We ran GGA-PBEsol on Al4 Ta2 Zr1 in I4/mmm, no. 139 and found that its volume per atom is 17.3 Å3/atom.
When H4 K2 Zn1 in I4/mmm, no. 139 is calculated with GGA-PBEsol, the volume per atom is 14.0 Å3/atom.
When As1 Cd1 Sb1 Si1 in I2₁2₁2₁, no. 24 is calculated with BEEF-vdW, the volume per atom is 28.5 Å3/atom.
When Ag2 Pb1 S2 in I4₁/amd, no. 141 is calculated with HSE06 hybrid DFT, the volume per atom is 23.9 Å3/atom.
When Hf2 Ni1 Si2 in C2/m, no. 12 is calculated with GGA-PBEsol, the volume per atom is 15.3 Å3/atom.
We ran PET-OMat-S (machine-learned potential) on ordered Ta₁.₅Nb₁.₅W₂Mo₂ in Amm2, no. 38 (ordered Amm2 structure with 50% unlike-atom pairs) and found that its volume per atom is 16.9 Å3/atom.
When ordered Hf₀.₂₅Ti₀.₇₅Se₂ in C2/m, no. 12 is calculated with GGA-PBEsol, the volume per atom is 21.5 Å3/atom.
We ran GGA-PBEsol on Ag6 Ga1 Zn1 in P6̄m2, no. 187 and found that its volume per atom is 16.1 Å3/atom.
When Cr3FeCo4 in P21/m is calculated with MEAM (force field), the volume per atom is 11.4 Å3/atom.
When C₇H₅As in Pc, no. 7 is calculated with r²SCAN+D3(BJ), the volume per atom is 12.3 Å3/atom.
We ran GGA-PBEsol on Mo3 Ti4 in R3̄m, no. 166 and found that its volume per atom is 15.6 Å3/atom.
We ran HSE06 hybrid DFT on zircon-type ScVO4 in I41/amd and found that its volume per atom is 11.7 Å3/atom. Experimentally, it has a volume of 11.79 Å³/atom (296 K, diffraction).